With r2SCAN+D4, we obtain for enargite-type Cu3PS4 a formation energy per atom of -0.38 eV per atom. Calculations on C15 NdPt2 with r2SCAN+rVV10 yield a formation energy per atom of -1.13 eV per atom. Experiment gives NdPt2 (Fd-3m) a formation enthalpy of -1.015 eV/atom (powder, direct synthesis calorimetry). Calculations on Zn3P2S8 (P-4n2) with optB86b-vdW yield a formation energy per atom of -0.49 eV per atom. With MS2, we obtain for Na2O12Se4Zn3 (C2/c) a formation energy per atom of -1.22 eV per atom. Calculations on ZrSiS (P4/nmm) with HSE yield a formation energy per atom of -1.35 eV per atom. With B3LYP, we obtain for PtSe2 (P-3m1) (remark: it relaxed far from the starting structure) a formation energy per atom of -0.47 eV per atom. Calculations on Ni3Ti-type HfPd3 with r2SCAN+D4 yield a formation energy per atom of -0.88 eV per atom. When it is measured, the formation enthalpy is -354 kJ/mol (powder, direct synthesis calorimetry). Calculations on rock salt AsPr with optB86b-vdW yield a formation energy per atom of -1.55 eV per atom. When AsPr (Fm-3m) is measured, the formation enthalpy is -73.4 kcal/mol (NaCl structure). With revPBE, we obtain for B2 HfRu (Pm-3m) a formation energy per atom of -0.77 eV per atom. Experiment gives HfRu (Pm-3m) a formation enthalpy of -184 kJ/mol, or -0.951 eV per atom (by calorimetry). With RPBE, we obtain for Ba2BiFeS5 (Pnma) a formation energy per atom of -1.15 eV per atom. With r2SCAN+D3, we obtain for RbH2PO4 (I-42d) a formation energy per atom of -1.98 eV per atom. Experimentally, it has a formation enthalpy of -1562.9 kJ/mol, or -2.0248 eV/atom (298 K). Calculations on brannerite-type MgV2O6 (C2/m) with GGA-PBEsol yield a formation energy per atom of -2.49 eV per atom. As measured, it has a formation enthalpy of -526.19 kcal/mol (298 K). With LAK, we obtain for calcite-type CNiO3 a formation energy per atom of -1.55 eV per atom. In experiments on it, the formation enthalpy is -682.2 kJ/mol (298 K). With revPBE, we obtain for ThSi2 (P6/mmm) a formation energy per atom of -0.60 eV per atom. Experiment gives it a formation enthalpy of -174.1 kJ/mol (hexagonal, 298 K). Calculations on hexagonal Br3La with RPBE (remark: it relaxed far from the starting structure) yield a formation energy per atom of -2.00 eV per atom. As measured, it has a formation enthalpy of -907.09 kJ/mol (298 K). With revPBE+D3, we obtain for RhSb3 (Im-3) a formation energy per atom of -0.36 eV per atom. When RhSb3 (Im-3) is measured, the formation enthalpy is -140 kJ/mol, or -0.35 eV per atom (give or take 0.022, by direct synthesis calorimetry). Calculations on BiClO2Pb (Cmcm) with SCAN yield a formation energy per atom of -1.31 eV per atom. With optB88-vdW, we obtain for rock salt EuS (Fm-3m) a formation energy per atom of -2.35 eV per atom. In experiments on it, the formation enthalpy is -106.7 kcal/mol, or -2.313 eV/atom (298 K). With PBE+D3, we obtain for alpha-P4S3 (Pnma) a formation energy per atom of -0.11 eV per atom. Measurements on P4S3 (Pnma) find a formation enthalpy of -0.229 eV/atom (298 K, relative to red phosphorus). With BEEF-vdW, we obtain for Tl2SnS3 (C2/m) a formation energy per atom of -0.45 eV per atom. With optB86b-vdW, we obtain for monoclinic Cu2GeS3 (Cc) a formation energy per atom of -0.36 eV per atom. In the lab, Cu2GeS3 (Cc) shows a formation enthalpy of -214 kJ/mol, or -0.369 eV per atom (by electromotive force measurements). With revPBE+D3, we obtain for BaFe12O19 (P6_3/mmc) (remark: D3 may have made this false) a formation energy per atom of -1.34 eV per atom. Calculations on n = 2 Ruddlesden–Popper O7Sr3Ti2 with revPBE+D3 yield a formation energy per atom of -3.10 eV per atom. With B3LYP, we obtain for beta-CdO3Te (Pnma) a formation energy per atom of -1.13 eV per atom. Experiment gives CdO3Te (phase not stated) a formation enthalpy of -645.6 kJ/mol (crystalline). Calculations on CsOH (Cmc21) with revPBE+D3 yield a formation energy per atom of -1.32 eV per atom. In the lab, CsOH (II) shows a formation enthalpy of -407 kJ/mol, or -1.41 eV/atom. Calculations on zinc blende TeZn with GGA-PBEsol yield a formation energy per atom of -0.40 eV per atom. In the lab, TeZn (F-43m) shows a formation enthalpy of -0.609 eV/atom (298 K). Calculations on CdCsSe3Sm (Cmcm) with r2SCAN0 yield a formation energy per atom of -1.74 eV per atom. Calculations on A15 SiV3 (Pm-3n) with RPBE yield a formation energy per atom of -0.45 eV per atom. When SiV3 (Pm-3n) is measured, the formation enthalpy is -163.3 kJ/mol, or -0.4231 eV/atom (powder, 298.15 K, fluorine bomb combustion calorimetry). With MS2, we obtain for ErSi2 (P6/mmm) a formation energy per atom of -0.37 eV per atom. With PET-OMATPES (a learned potential that was trained on r2SCAN), at its own relaxed structure and not DFT's, we obtain for CsCl-type CoTi a formation energy per atom of -0.42 eV per atom. Experiment gives CoTi (Pm-3m) a formation enthalpy of -82.6 kJ/mol (298 K, direct synthesis calorimetry). With OFR2, we obtain for pyrite-type As2Si a formation energy per atom of 0.01 eV per atom. Measurements on As2Si (Pbam) find a formation enthalpy of -11.1 kJ/mol (298 K, direct synthesis drop calorimetry). Calculations on chalcopyrite LiInTe2 (I-42d) with GGA-PBE yield a formation energy per atom of -0.64 eV per atom.